ordered InAl$_{0.5}$Ga$_{0.5}$Se$_{3}$ [P1, No. 1] (+1.5% uniaxial strain along [001]) was studied in HSE06, where its longest Se–neighbour distance in the first coordination sphere equals 2.653 Å.
Within HSE06, LuYO$_{3}$ [Pnma, no. 62] (+3% biaxial strain in the (100) plane, other dimensions held) is found to have a theoretical lowest direct bandgap of 5.640 eV.
Within PBEsol, cubic Laves phase Co$_{2}$Ta is found to have an incompressibility of 272 GPa.
In the lab, unstrained TiO2 (phase not stated) shows a refractive index of 2.71. TiO$_{2}$ (titania) [Ama2, no. 40] (on the lattice of GeO2) was studied in HSE06, where its optical absorption threshold at 10 per micron equals 5.833 eV, its reflectance at 589 nm equals 9.474 %, its optical constant n at 589 nm equals 1.889, its optical extinction coefficient at a wavelength of 589 nm equals 0.000, its optical constant n at 193 nm equals 2.680 and its optical extinction coefficient at a wavelength of 193 nm equals 1.264.
Within HSE12, an ultrathin sheet of ordered SnSe$_{0.5}$Te$_{0.5}$ (-1.2% biaxial strain in its plane) is found to have a theoretical E$_{g}$ of 0.71 eV.
Within r2SCAN, Mn3Ir4 [I4/mmm] is found to have a density of states within about 0.2 eV of the Fermi energy of 0.825 states/eV per atom, a spin polarisation near the Fermi level of 35.59 % and a maximum atom-resolved spin moment of 3.064 μ_B.
Measurements on unstrained W (Im-3m) find a band gap of 0 eV (a metal, no gap). Within rSCAN, W (tungsten) [Im$\bar{3}$m, no. 229] (-0.75% uniaxial strain along [111]) is found to have a theoretical E$_{g}$ of 0.00 eV.
Within PBEsol, SnY$_{2}$N [P6$_{3}$/mmc, no. 194] (remark: without LO-TO splitting) is found to have a highest-frequency Γ mode without LO–TO splitting of 410 1/cm.
Within HSE06, Pd$_{6}$TaMg [P4/mmm, no. 123] is found to have a density of states within about 0.2 eV of the Fermi energy of 0.200 states/eV per atom, a Hill shear modulus of 83.03 GPa, a VRH-averaged elastic modulus E of 213.8 GPa, an elastic stiffness c11 of 259.1 GPa, an elastic stiffness c12 of 128.3 GPa and an elastic stiffness c13 of 125.4 GPa.
Within HSE06+D3, GaIn$_{2}$Se$_{2}$S [P3m1, no. 156] (at 1 GPa) (remark: doubtful: the cell may not be fully relaxed) is found to have an a of 3.851 Å, a mass density of 5.187 g/cc, an average nearest-neighbor distance ⟨d$_{NN}$⟩ of 2.528 Å, a shortest S–X distance (X in the first shell) of 2.504 Å, a longest S–neighbour distance in the first coordination sphere of 2.507 Å and a volumetric strain of -4.330 %.
BiPd$_{2}$Y [P4/mmm, no. 123] (P4/mmm order with 67% unlike pairs) was studied in SevenNet-0 (machine-learned potential), where its mean atomic volume equals 20.8 A^3/atom.
ZrSi$_{5}$N$_{8}$ [I$\bar{4}$, no. 82] was studied in GFN1-xTB (tight binding) (remark: doubtful: the cell is unstable against strain in DFT), where its incompressibility equals 194 GPa.
Al$_{4}$CdSb$_{4}$Se [R3m, no. 160] (+1.2% uniaxial strain along [11-20]) was studied in PET-MAD-S 1.6+D3(BJ) (machine-learned potential), where its strain energy E$_{s}$ equals 0.879 meV per atom and its σ$_{uniaxial}$ (tensile > 0) equals 0.803 GPa.
Al$_{2}$Li$_{3}$La [P6/mmm, no. 191] was studied in LDA (remark: doubtful: the cells may differ in a second way, such as a distortion that only some of them made, so their differences needn't come from the stated change), where its density of states within about 0.2 eV of the Fermi energy equals 0.739 states/eV per atom.
Ni$_{5}$Pt$_{2}$Fe$_{2}$Mn [P4mm, no. 99] was studied in WC, where its density of states within about 0.2 eV of the Fermi energy equals 1.303 states/eV per atom, its spin polarisation near the Fermi level equals -32.41 % and its maximum atom-resolved spin moment equals 3.054 μ_B.
Within PBEsol, Ir$_{4}$La$_{2}$GeSi$_{3}$ [P$\bar{4}$m2, no. 115] (remark: doubtful) is found to have a density of states within about 0.2 eV of the Fermi energy of 0.573 states/eV per atom.
Within PBEsol, RuNbN [P4/nmm, no. 129] is found to have a frequency of the lowest Γ-point optical mode (negative values denote imaginary frequencies) of 96.95 1/cm.
ZnCdGe$_{2}$As$_{4}$ [I$\bar{4}$, no. 82] (+0.8% uniaxial strain along [001]) was studied in PBEsol, where its mean atomic volume equals 23.8 A^3/atom.
FeBe$_{5}$ [F$\bar{4}$3m, no. 216] (-1.5% uniaxial strain along [001]) was studied in optB88-vdW+SOC, where its density of states within about 0.2 eV of the Fermi energy equals 0.535 states/eV per atom, its maximum atom-resolved spin moment equals 1.234 μ_B and its maximum magnitude of the site-projected orbital moment equals 0.092 μ_B.
In5N3As2 [C2] was studied in PET-OMat-S (machine-learned potential), where its Debye temperature from elastic constants equals 292.7 K.
Within PBEsol, NiPt$_{2}$Co$_{2}$ [Imm2, no. 44] (-0.75% biaxial strain in the (001) plane) is found to have a magnetic moment of 0.98 μB per atom.
Within r2SCAN, potassium titanium nitride (K$_{2}$TiN$_{2}$) [P$\bar{3}$m1] (-2.4% biaxial strain in the (0001) plane) is found to have an a of 3.099 Å, a c-axis lattice parameter of 10.64 Å, a mass density of 2.892 g/cc, an average nearest-neighbor distance ⟨d$_{NN}$⟩ of 2.283 Å, a shortest K–X distance (X in the first shell) of 2.570 Å and a longest K–neighbour distance in the first coordination sphere of 2.570 Å.
GeSi2 [P-3m1] (+1.2% biaxial strain in the (0001) plane) was studied in PBEsol, where its mean atomic volume equals 21.4 A^3/atom.
V2CoIn [Immm] was studied in PBEsol, where its mean atomic volume equals 13.7 A^3/atom.